Relaxed structures from a DFT study of Hf on C's site in Si2CN4 (Aea2)

They can include metastable forms and reference structures, such as a clean host or a free molecule. Learned potentials proposed many of the starting structures, and made any amorphous part.

A periodic cell (C11HfN48Si24), relaxed in DD-RSH-CAM:
84
Lattice="10.9346 0 0 5.4673 -6.963 -7.2743 5.4673 6.963 -7.2743" pbc="T T T"
C 11.014 -0.059 -14.378
C 16.333 0.06 -14.378
N 13.794 -1.187 -12.01
N 19.33 -1.174 -11.955
C 13.673 0.001 -11.978
C 19.14 0.001 -11.963
N 13.551 1.189 -12.006
N 18.95 1.176 -11.951
Si 7.76 -4.072 -9.658
Si 13.128 -4.149 -9.686
Si 10.426 -2.764 -9.7
Si 15.867 -2.827 -9.695
Si 11.48 2.828 -9.696
Si 16.921 2.765 -9.702
Si 8.653 4.075 -9.657
Si 14.219 4.149 -9.686
N 10.991 -1.18 -9.556
N 16.358 1.18 -9.56
N 16.184 -1.191 -9.484
C 11.061 0.007 -9.536
C 16.285 -0.007 -9.537
N 11.159 1.191 -9.485
N 8.895 -2.909 -8.958
N 7.518 2.911 -8.959
N 11.619 -3.774 -8.931
N 17.116 -3.729 -8.949
N 14.364 -3.21 -8.934
N 12.983 3.21 -8.935
N 10.231 3.73 -8.95
N 15.727 3.774 -8.931
Si 6.085 -4.155 -7.31
Si 11.508 -4.101 -7.262
Si 14.243 -2.82 -7.267
Si 8.782 -2.747 -7.265
Si 7.631 2.75 -7.265
Si 13.104 2.822 -7.267
Si 15.839 4.102 -7.262
Si 10.328 4.156 -7.31
N 6.118 -5.944 -7.21
N 10.295 5.946 -7.212
C 13.673 0.001 -7.06
N 11.271 -5.801 -6.996
N 13.978 -1.156 -7.044
N 13.368 1.157 -7.046
N 16.075 5.803 -6.999
C 8.206 0.001 -6.877
N 8.521 -1.144 -6.839
N 7.891 1.146 -6.839
N 7.548 -3.716 -6.518
N 12.993 -3.724 -6.505
N 15.726 -3.328 -6.509
N 10.26 -3.224 -6.5
N 6.153 3.226 -6.499
N 11.621 3.331 -6.508
N 8.866 3.717 -6.518
N 14.355 3.724 -6.505
Si 7.711 -4.105 -4.854
Si 8.701 4.107 -4.854
Si 13.159 -4.137 -4.838
Si 4.947 -2.857 -4.841
Si 10.445 -2.795 -4.835
Si 5.966 2.798 -4.835
Si 11.465 2.859 -4.84
Si 14.188 4.14 -4.839
N 5.301 -1.207 -4.701
C 5.446 -0.023 -4.685
C 10.965 0.025 -4.684
N 11.112 1.209 -4.699
N 10.799 -1.156 -4.649
N 5.609 1.159 -4.648
N 6.207 -3.768 -4.09
N 11.654 -3.762 -4.083
N 3.46 -3.241 -4.075
N 8.936 -3.188 -4.077
N 7.476 3.188 -4.077
N 12.953 3.244 -4.075
N 4.758 3.765 -4.082
N 10.205 3.771 -4.089
N 8.394 -1.177 -2.183
C 8.205 0 -2.21
N 8.017 1.176 -2.182
N 2.599 -1.445 -1.916
N 2.879 1.447 -1.919
Hf 2.74 0.002 -0.764

A periodic cell (C11HfN48Si24, charge +1, atomic moments summing to 0.7 μB), relaxed in r2SCAN with forces of up to 0.12 eV/Å left:
84
Lattice="10.9346 0 0 5.4673 -6.963 -7.2743 5.4673 6.963 -7.2743" pbc="T T T"
C 10.999 0.011 -14.431
C 16.378 0.015 -14.223
N 19.788 -1.007 -11.885
Hf 11.812 -0.719 -11.87
C 19.29 0.112 -11.888
N 12.732 0.995 -11.906
N 13.466 -1.569 -11.763
N 18.892 1.239 -11.832
Si 13.179 -4.26 -9.661
Si 7.749 -4.019 -9.718
Si 10.502 -2.766 -9.687
Si 15.879 -2.78 -9.747
N 11.017 -1.073 -9.72
Si 16.96 2.874 -9.703
Si 14.208 4.09 -9.731
Si 8.747 4.246 -9.682
N 16.156 -1.124 -9.566
Si 11.463 2.93 -9.636
C 16.356 0.065 -9.536
N 16.553 1.255 -9.455
C 10.961 0.126 -9.409
N 10.947 1.307 -9.229
N 17.172 -3.641 -8.976
N 14.404 -3.246 -8.965
N 8.97 -3.05 -8.96
N 7.544 3.233 -8.954
N 11.674 -3.751 -8.938
N 13.013 3.149 -8.924
N 10.276 3.935 -8.919
N 15.754 3.876 -8.946
N 16.47 -5.79 -7.413
Si 6.027 -4.113 -7.35
Si 11.478 -4.137 -7.26
Si 14.228 -2.828 -7.302
Si 7.71 2.775 -7.305
Si 15.956 4.158 -7.264
Si 8.728 -2.841 -7.248
Si 13.213 2.832 -7.248
Si 10.434 4.165 -7.212
N 13.907 -1.178 -7.089
C 13.775 0.022 -7.052
N 7.994 1.125 -7.124
N 11.072 -5.753 -7.002
C 8.13 -0.066 -7.046
N 13.647 1.222 -6.964
N 8.25 -1.261 -6.92
N 5.559 5.789 -6.755
N 10.751 5.786 -6.832
N 7.531 -3.893 -6.541
N 12.994 -3.754 -6.521
N 15.729 -3.242 -6.522
N 10.262 -3.149 -6.533
N 6.202 3.143 -6.521
N 11.692 3.183 -6.523
N 8.953 3.648 -6.516
N 14.421 3.878 -6.533
Si 4.941 -2.812 -4.857
Si 6.034 2.72 -4.85
Si 14.319 4.257 -4.861
Si 7.594 -4.308 -4.838
Si 13.133 -4.059 -4.839
Si 10.361 -2.815 -4.849
Si 11.57 2.805 -4.85
Si 8.74 3.935 -4.831
N 5.319 -1.181 -4.68
C 5.335 0.018 -4.655
N 10.571 -1.149 -4.569
C 10.967 -0.005 -4.595
N 11.364 1.141 -4.57
N 5.316 1.226 -4.579
N 11.638 -3.691 -4.094
N 8.901 -3.389 -4.101
N 3.433 -3.129 -4.083
N 7.587 2.817 -4.105
N 13.071 3.339 -4.113
N 10.294 3.697 -4.113
N 4.959 3.918 -4.133
N 6.142 -3.726 -4.041
N 8.286 -1.25 -2.331
N 2.857 -1.091 -2.193
C 2.766 0.114 -2.218
N 2.662 1.317 -2.186
C 8.142 -0.07 -2.145
N 7.985 1.105 -1.898

A periodic cell (C11HfN48Si24, charge -1, atomic moments summing to 0.6 μB), relaxed in r2SCAN:
84
Lattice="10.9346 0 0 5.4673 -6.963 -7.2743 5.4673 6.963 -7.2743" pbc="T T T"
C 16.4 -0.062 -14.395
Hf 12.369 0.242 -12.118
N 13.393 -1.344 -11.916
C 19.097 -0.008 -11.861
N 13.752 1.511 -11.936
N 19.238 -1.204 -11.81
N 18.973 1.191 -11.836
N 11.37 1.044 -10.065
Si 11.552 2.805 -9.803
Si 7.652 -4.189 -9.691
Si 13.133 -4.18 -9.706
Si 10.39 -2.851 -9.686
Si 15.86 -2.813 -9.705
Si 16.902 2.832 -9.682
Si 8.764 4.078 -9.697
Si 14.222 4.227 -9.664
C 11.013 -0.067 -9.646
N 16.279 -1.198 -9.368
C 16.378 0.007 -9.429
N 16.502 1.209 -9.406
N 10.695 -1.177 -9.336
N 17.06 -3.848 -8.953
N 8.876 -3.199 -8.958
N 14.336 -3.18 -8.969
N 13.023 3.149 -8.97
N 7.502 3.172 -8.955
N 10.255 3.568 -8.954
N 11.614 -3.793 -8.947
N 15.742 3.872 -8.928
C 16.395 -6.876 -7.306
Si 11.443 -4.192 -7.268
Si 14.176 -2.855 -7.293
Si 8.775 -2.738 -7.3
Si 7.64 2.843 -7.266
Si 13.173 2.816 -7.277
Si 10.411 4.057 -7.293
Si 6.048 -4.142 -7.242
Si 15.886 4.278 -7.241
N 10.797 5.703 -7.172
N 11.091 -5.829 -7.051
N 8.692 -1.062 -7.119
C 13.667 -0.024 -7.061
C 8.25 0.058 -7.082
N 13.801 -1.222 -7.029
N 7.828 1.182 -7.003
N 13.52 1.174 -7.038
N 5.306 5.885 -6.798
N 5.982 -5.802 -6.73
N 12.96 -3.818 -6.524
N 7.472 -3.484 -6.532
N 10.251 -3.197 -6.52
N 15.675 -3.235 -6.542
N 11.654 3.15 -6.522
N 6.151 3.261 -6.518
N 8.923 3.704 -6.53
N 14.365 3.807 -6.514
Si 7.776 -3.914 -4.872
Si 4.909 -2.774 -4.894
Si 10.457 -2.745 -4.86
Si 5.998 2.846 -4.856
Si 13.116 -4.148 -4.843
N 5.169 -1.118 -4.753
Si 11.445 2.848 -4.836
Si 14.193 4.146 -4.837
Si 8.647 4.176 -4.849
N 11.095 -1.175 -4.744
C 11.053 0.029 -4.667
C 5.305 0.077 -4.72
N 5.4 1.275 -4.642
N 11.032 1.23 -4.544
N 11.605 -3.787 -4.088
N 6.202 -3.585 -4.123
N 3.42 -3.193 -4.108
N 8.916 -2.824 -4.095
N 7.541 2.978 -4.116
N 12.985 3.157 -4.092
N 10.235 3.839 -4.114
N 4.8 3.858 -4.093
C 2.815 -0.045 -2.18
N 2.582 1.14 -2.186
N 3.07 -1.226 -2.128
C 8.172 0.001 -1.98
N 8.03 1.194 -1.997
N 8.293 -1.195 -1.874

A periodic cell (C11HfN48Si24, charge -3, atomic moments summing to 0.6 μB), relaxed in r2SCAN with forces of up to 0.12 eV/Å left:
84
Lattice="10.9346 0 0 5.4673 -6.963 -7.2743 5.4673 6.963 -7.2743" pbc="T T T"
C 16.414 -0.036 -14.336
N 13.693 -1.049 -12.392
N 19.291 -1.164 -11.889
C 19.171 0.037 -11.915
N 19.046 1.241 -11.87
C 13.707 -0.072 -11.455
N 13.536 1.16 -11.4
Si 7.686 -4.295 -9.759
Si 13.124 -4.186 -9.759
Si 10.388 -2.866 -9.763
Si 14.122 4.022 -9.804
Si 15.884 -2.911 -9.691
Si 11.377 2.795 -9.74
Si 16.872 2.766 -9.73
N 10.876 -1.243 -9.618
Si 8.621 4.307 -9.646
C 16.438 -0.096 -9.466
C 10.914 -0.036 -9.547
N 16.607 1.094 -9.508
N 16.307 -1.296 -9.355
N 10.944 1.166 -9.416
N 11.611 -3.832 -8.988
N 8.877 -3.208 -9.003
N 14.341 -3.241 -8.975
N 7.455 3.146 -8.995
N 12.88 3.151 -8.965
N 15.606 3.655 -8.995
N 10.172 3.797 -8.987
N 17.076 -3.936 -8.949
Si 8.791 -2.671 -7.356
N 8.905 -0.966 -7.399
Si 11.452 -4.164 -7.302
Si 14.193 -2.867 -7.303
Si 7.589 2.816 -7.314
Si 13.078 2.804 -7.302
Si 10.349 4.119 -7.319
Si 15.826 4.227 -7.343
Si 6.158 -4.06 -7.197
C 8.408 0.112 -7.202
N 16.274 5.784 -7.184
N 13.823 -1.22 -7.103
C 13.628 -0.03 -7.096
N 11.102 -5.803 -7.029
N 7.943 1.201 -6.965
N 13.431 1.16 -7.036
N 10.807 5.73 -7.022
Hf 7.067 6.588 -6.976
N 10.247 -3.199 -6.57
N 6.073 3.126 -6.575
N 11.547 3.135 -6.555
N 8.834 3.765 -6.567
N 14.288 3.775 -6.567
N 12.956 -3.797 -6.539
N 7.475 -3.19 -6.489
N 15.667 -3.241 -6.533
N 6.578 -5.455 -6.326
Si 7.483 -4.393 -5.058
Si 10.298 -2.882 -4.871
Si 4.88 -2.822 -4.858
Si 5.966 2.816 -4.903
Si 11.393 2.815 -4.87
Si 14.142 4.144 -4.899
Si 8.664 4.253 -4.911
Si 13.113 -4.102 -4.841
N 5.271 -1.182 -4.679
N 10.683 -1.22 -4.622
C 5.479 0.002 -4.639
C 10.841 -0.022 -4.636
N 5.724 1.181 -4.558
N 10.977 1.183 -4.615
N 8.805 -3.298 -4.182
N 4.716 3.732 -4.153
N 6.068 -3.798 -4.112
N 11.566 -3.822 -4.134
N 3.324 -3.042 -4.093
N 12.896 3.223 -4.131
N 7.464 3.259 -4.129
N 10.182 3.824 -4.123
N 2.707 1.053 -2.595
N 8.286 -1.268 -2.308
C 8.167 -0.07 -2.317
N 8.036 1.138 -2.289
N 2.707 -1.169 -1.662
C 2.428 0.162 -1.673
